Within r2SCAN, Mg2CoH6 in Fm-3m is found to have a maximum atomic magnetic moment μ$_{max}$ of 0.41 μB, a J$_s$ of 0.11 T and an abs(P(E$_F$)) of 11 %.
yavapaiite-type BaMo(PO$_4$)$_2$ was studied in r2SCAN, where its maximum atomic magnetic moment μ$_{max}$ equals 1.06 μB. As measured, it has an ordered moment of 1.42 μB (monoclinic yavapaiite-type, for Mo, 1.5 K, neutron powder diffraction).
Within r2SCAN+U, LaNiO3 in R-3c is found to have a maximum atomic magnetic moment μ$_{max}$ of 1.19 μB, a J$_s$ of 0.20 T, an abs(P(E$_F$)) of 100 % and a ferromagnetic stabilization energy relative to the lowest competing magnetic order of 25 meV per magnetic atom.
SrMnO$_2$ (strontium manganese oxide) in P4/mmm was studied in r2SCAN+rVV10, where its maximum atomic magnetic moment μ$_{max}$ equals 3.04 μB, its J$_s$ equals 0.00 T, its abs(P(E$_F$)) equals 0.0 % and its ferromagnetic stabilization energy relative to the lowest competing magnetic order equals -11 meV per magnetic atom.
Within r2SCAN+U, BaCaMn$_2$O$_6$ (barium calcium manganese oxide) in P31c is found to have a maximum atomic magnetic moment μ$_{max}$ of 2.57 μB, a J$_s$ of 0.00 T and a ferromagnetic stabilization energy relative to the lowest competing magnetic order of -17 meV per magnetic atom.
Within r2SCAN, TiCoRuGe (titanium cobalt ruthenium germanide) in F$\bar{4}$3m is found to have a maximum atomic magnetic moment μ$_{max}$ of 1.33 μB, a J$_s$ of 0.00 T, an abs(P(E$_F$)) of 0.0 % and a ferromagnetic stabilization energy relative to the lowest competing magnetic order of -34 meV per magnetic atom.
Within r2SCAN+U, Cs$_5$CuNi$_2$O$_8$ (cesium copper nickel oxide) in Immm is found to have a maximum atomic magnetic moment μ$_{max}$ of 1.91 μB, a J$_s$ of 0.00 T and a ferromagnetic stabilization energy relative to the lowest competing magnetic order of -25 meV per magnetic atom.
Within r2SCAN+U, MnSnO$_4$ (manganese tin oxide) in Cmmm is found to have a maximum atomic magnetic moment μ$_{max}$ of 2.65 μB, a J$_s$ of 0.00 T and a ferromagnetic stabilization energy relative to the lowest competing magnetic order of -3.7 meV per magnetic atom.
Mn$_6$As$_2$Se$_3$ in R3m was studied in r2SCAN+rVV10, where its maximum atomic magnetic moment μ$_{max}$ equals 4.33 μB, its J$_s$ equals 0.00 T and its ferromagnetic stabilization energy relative to the lowest competing magnetic order equals -331 meV per magnetic atom.
Sm$_2$CoCrO$_6$ (samarium cobalt chromium oxide) in P2$_1$/c was studied in r2SCAN (remark: 4f moments left out), where its maximum atomic magnetic moment μ$_{max}$ equals 2.34 μB, its J$_s$ equals 0.32 T and its ferromagnetic stabilization energy relative to the lowest competing magnetic order equals 29 meV per magnetic atom.
molybdenum tribromide (MoBr$_3$) in C2/m was studied in rev-vdW-DF2, where its maximum atomic magnetic moment μ$_{max}$ equals 1.16 μB, its J$_s$ equals 0.00 T and its ferromagnetic stabilization energy relative to the lowest competing magnetic order equals -84 meV per magnetic atom.
Li$_2$CoF$_5$ (lithium cobalt fluoride) in C2/c was studied in r2SCAN, where its maximum atomic magnetic moment μ$_{max}$ equals 3.06 μB, its J$_s$ equals 0.00 T and its ferromagnetic stabilization energy relative to the lowest competing magnetic order equals -10 meV per magnetic atom.
Within r2SCAN, Cs$_4$TcAg$_3$P$_4$ (cesium technetium silver phosphide) in P$\bar{4}$3m is found to have a maximum atomic magnetic moment μ$_{max}$ of 1.19 μB, a J$_s$ of 0.00 T and a ferromagnetic stabilization energy relative to the lowest competing magnetic order of -41.7 meV per magnetic atom.
Within r2SCAN, Cr$_3$GeC in Cmcm is found to have a maximum atomic magnetic moment μ$_{max}$ of 1.99 μB, a J$_s$ of 0.00 T, an abs(P(E$_F$)) of 0.0 % and a ferromagnetic stabilization energy relative to the lowest competing magnetic order of -115 meV per magnetic atom.
Within r2SCAN+rVV10, KCrCl$_2$ (potassium chromium chloride) in C2/m is found to have a maximum atomic magnetic moment μ$_{max}$ of 3.77 μB, a J$_s$ of 0.00 T and a ferromagnetic stabilization energy relative to the lowest competing magnetic order of -83 meV per magnetic atom.
Fe$_4$Al$_3$CrO$_{12}$ (iron aluminum chromium oxide) in R3 was studied in r2SCAN+U, where its maximum atomic magnetic moment μ$_{max}$ equals 3.93 μB, its J$_s$ equals 0.19 T and its ferromagnetic stabilization energy relative to the lowest competing magnetic order equals -144 meV per magnetic atom.